Computed values

According to DFT-HSE06, cubic CeO2(111) (6.2 Å thick film) has a calculated E_g (direct) of 3.617 eV. Measurements on bulk CeO2 (cubic fluorite, Fm-3m) find a smallest direct gap of 3.27 eV (powder, UV-vis absorption).

According to r2SCAN+D4, the (010) surface of Sr2CN2Cl2 (C2/m) (10.6 Å film) (remark: doubtful: it includes the strain energy of another functional's geometry) has an E_surf of 0.55 J/m^2.

At the PBE+D3(BJ) level, an ultrathin sheet of MoSeTe (#160) (2-layer slab) shows a cleavage energy of 0.65 J/m^2.

At the DFT-PBEsol level, NbO5V(010) (#8) (7.4 Å thick film) shows a calculated electronic band gap of 1.84 eV.

According to PET-OMAD-S+D3(BJ) (machine-learned potential), the (11-20) surface of Ga2BSbAs2 (P3m1) (3.9 Å film) has an E_surf of 0.88 J/m^2.

According to GFN1-xTB (tight binding), CSi2 (#44) has an average DOS within approximately ±0.4 eV of the Fermi level of 0.050 states/eV per atom.

At the PBE+D3(BJ) level, AsGaInN(11-20) (#156) (3.8 Å thick film) shows an ionisation energy of 5.33 eV.

At the DFT-PBE level, layered LiNbO2(11-20) (7.2 Å thick film) shows an ionisation energy of 3.00 eV.